Simulation summary

Compound  Space group  System  Functional  Remark  Result  lab value
SrNi4SbAs2  P4/mmm  neutral As-on-Ni antisite, 32-atom cell  r2SCAN  -  mean outward displacement of first-shell atoms from the defect site 0.104 Å; maximum displacement of a host atom from its unrelaxed position 0.895 Å  -
MoInF6  R-3  -  MS1  -  maximum site-projected spin moment 2.600 Bohr magnetons  -
AgCu$_2$LiO$_4$  Pmm2, no. 25  -  PBEsol  doubtful: the cell and its end members may not have kept one structure  mixing energy relative to Cu$_3$AgO$_4$ and Li$_3$AgO$_4$ in the Pmmm structure -91.94 meV/atom  -
Pt$_2$S$_2$SeTe  Cm, no. 8  neutral interstitial Cu atom ($\mathrm{Cu_{i}}$), 36 atoms/cell  N12  -  average DOS within approximately ±0.4 eV of the Fermi level 0.297 states/eV per atom  -
Mo2BC  Cmcm  (100) surface, 7.7 Å film  r2SCAN+SOC  -  computed bandgap 0.00 eV  bulk Mo2BC (Cmcm): band gap = 0 eV (a metal, no gap)
CoGeMnRh  F$\bar{4}$3m, no. 216  -  r2SCAN  -  average DOS within approximately ±0.4 eV of the Fermi level 0.287 states/eV per atom; spin polarisation in the vicinity of the Fermi level 66.28 %; maximum site-projected spin moment 3.610 Bohr magnetons  -
Al$_7$RhRu$_6$  P4/mmm, no. 123  -  HISS  -  B$_0$ 234 GPa  -
Al$_8$IrPt$_4$Rh  P2/m, no. 10  -  PBEsol  -  computed bandgap 0.00 eV  -
AsCo$_6$MgP$_3$  P$\bar{6}$m2, no. 187  Fe substitutional on Co ($\mathrm{Fe_{Co}}$) (4-fold site), 1/18 substitution  PBEsol  -  substitution energy E$_{sub}$ 0.17 eV  -
Fe$_6$Ni$_4$PdPt  P4mm, no. 99  Cu substitutional on Ni ($\mathrm{Cu_{Ni}}$) (site 3 of 4), x_Cu = 12.5%  mBEEF  -  average DOS within approximately ±0.4 eV of the Fermi level 0.647 states/eV per atom; spin polarisation in the vicinity of the Fermi level -54.27 %; net spin magnetisation per cell 41.42 Bohr magnetons; maximum site-projected spin moment 3.008 Bohr magnetons  -
Ga$_3$InSSe$_3$  -  neutral missing Se atom ($\mathrm{V_{Se}}$) (next to 1 Ga and 2 In) in a sheet, 32 atoms/cell  rVV10  -  computed maximum gap around the Fermi energy 1.199 eV; computed energy of the lowest unoccupied state relative to the highest occupied state 1.199 eV  -
monoclinic RbTaSBr4  C2, #5  neutral missing Br atom (VBr) (2-fold site), 28-atom supercell, elemental reference states  TM  doubtful: it includes the strain energy of another functional's geometry  ΔE$_f$ 2.97 eV  -
IrRhSnZn(110) surface  F$\bar{4}$3m, no. 216  film thickness 11.0 Å  HSE06  -  average DOS within approximately ±0.2 eV of the Fermi level 0.333 states/eV per atom  -
CsGaS$_3$  P2$_1$/c, no. 14  neutral Ga self-interstitial ($\mathrm{Ga_{i}}$), 40 atoms/cell  HSE06  -  computed maximum gap around the Fermi energy 1.526 eV; computed energy of the lowest unoccupied state relative to the highest occupied state 1.184 eV; net spin magnetisation per cell 1 Bohr magnetons; maximum site-projected spin moment 0.288 Bohr magnetons  CsGaS3 (P21/c): optical gap = 2.78 eV (at an unstated temperature, by diffuse reflectance spectroscopy, on a powder)
Co$_2$CuNi(11$\bar{2}$0) surface  R3m, no. 160  film thickness 3.7 Å  HSE06  -  computed bandgap 0.00 eV  -
CV$_3$Zr$_3$  Fd$\bar{3}$m, no. 227  Si substitutional on C ($\mathrm{Si_{C}}$), 1/4 substitution  HSE06  -  substitution energy E$_{sub}$ 1.57 eV  -
In$_2$Pt  Fm$\bar{3}$m, no. 225  Na substitutional on Pt ($\mathrm{Na_{Pt}}$), 1/8 substitution  PBEsol  -  substitution energy E$_{sub}$ 2.60 eV  -
Mg$_5$P$_4$Sr(11$\bar{2}$0) surface  P$\bar{3}$m1, no. 164  film thickness 6.3 Å  r2SCAN+D3(BJ)-ATM  -  CBM depth below vacuum 3.18 eV  -
Ag$_7$Ca$_3$Zn$_2$  R$\bar{3}$m, no. 166  -  r2SCAN  -  computed bandgap 0.00 eV  -
Ge$_2$LaPt(001) surface  Cmcm, no. 63  film thickness 4.4 Å  PBEsol  -  electron work function 4.05 eV  -
AlMn$_2$O$_6$  -  (10$\bar{1}$0)-oriented film, thickness t ≈ 8 Å (ordered-cell indices), Fe substitution at the outermost Mn sites  EV93  -  average DOS within approximately ±0.2 eV of the Fermi level 0.449 states/eV per atom; spin polarisation in the vicinity of the Fermi level 76.01 %; maximum site-projected spin moment 2.546 Bohr magnetons  -
BaCa$_2$Ga$_2$Zn$_2$(11$\bar{2}$0) surface  R$\bar{3}$m, no. 166  film thickness 4.5 Å  r2SCAN  -  average DOS within approximately ±0.2 eV of the Fermi level 0.534 states/eV per atom  -
AsFrH  C2/m, no. 12  neutral missing H atom ($\mathrm{V_{H}}$), 36 atoms/cell  r2SCAN  -  mean outward displacement of first-shell atoms from the defect site -0.158 Å; maximum displacement of a host atom from its unrelaxed position 0.172 Å  -
Al$_2$AsIn$_2$P$_3$(11$\bar{2}$0) surface  P3m1, no. 156  film thickness 4.0 Å  HSE06  -  ionisation energy 6.19 eV  -